Calculated properties

When ZrRuSi (P-62m) is measured, a = 6.684, c = 3.672 Å. r²SCAN gives ZrRuSi (zirconium ruthenium silicide) (P-62m, no. 189) a lattice constant a of 6.680 Å and a lattice constant c of 3.695 Å.
In the lab, Cu2Cd (P63/mmc) shows a = 4.96, c = 7.98 Å (C14). PBEsol predicts that Cu2Cd Laves phase (P63/mmc, no. 194) has a lattice constant a of 4.943 Å and a lattice constant c of 7.9506 Å.
r2SCAN+rVV10 gives polar orthorhombic (Pca21) Hf0.5Zr0.5O2 with Gd on 6.25% of the cation sites and compensating vacancies on 1.56% of the O sites ((001) layer biaxially strained by +3%, one Hf15Zr15Gd2O63 quasirandom cell, no configurational averaging) (remark: not checked against measurements) a lattice constant a of 5.427 Å, a lattice constant b of 5.210 Å and a lattice constant c of 5.012 Å.
PBEsol predicts that the perovskite phase of LaAlO3 (C2/c film in (110) orientation, strained 0% along both in-plane directions, a ≤ b in the pseudocubic basis) (remark: not checked against measurements; its symmetry isn't settled) has a lattice constant a of 3.777 Å, a lattice constant b of 3.777 Å, a lattice constant c of 3.779 Å, a volume per formula unit of 53.91 Å³, a mean bond angle at the anions that join octahedra of 168.2 degrees and a largest deviation of a cell angle from 90° of 0.2 degrees.
r²SCAN gives Y,Sc-codoped polar orthorhombic (Pca2_1) Hf0.5Zr0.5O2 with Y on 3.12% and Sc on 3.12% of the cation sites and compensating vacancies on 1.56% of the O sites (stress-free, Hf15Zr15YScO63 SQS supercell, one configuration) (remark: not checked against measurements) a lattice constant a of 5.267 Å, a lattice constant b of 5.061 Å and a lattice constant c of 5.099 Å.
r²SCAN predicts that wurtzite AlN with Mg on 8.33% of the cation sites and Ti on 8.33% of the cation sites ((0001) film at -3% biaxial strain, one quasi-random Al40Mg4Ti4N48 cell) (remark: not checked against measurements) has a lattice constant a of 3.056 Å and a lattice constant c of 5.087 Å.
PBEsol predicts that polar orthorhombic (Pca21) Hf0.5Zr0.5O2 with La on 3.12% of the cation sites, Y on 3.12% of the cation sites and compensating vacancies on 1.56% of the O sites (stress-free, one quasi-random Hf15Zr15LaYO63 cell) (remark: not checked against measurements) has a lattice constant a of 5.259 Å, a lattice constant b of 5.051 Å and a lattice constant c of 5.089 Å.
r2SCAN+rVV10 predicts that tin-alloyed rutile TiO2 containing 1 Sn in place of Ti per 8 formula units (P1 structure, (101) film constrained to the SnO2 lattice, directions refer to the ideal rutile unit cell) (remark: not checked against measurements; for one orientation of the dopants) has a lattice constant a of 4.746 Å, a lattice constant b of 4.747 Å, a lattice constant c of 2.963 Å, a volume per formula unit of 33.33 Å³ and a largest deviation of a cell angle from 90° of 3.0 degrees.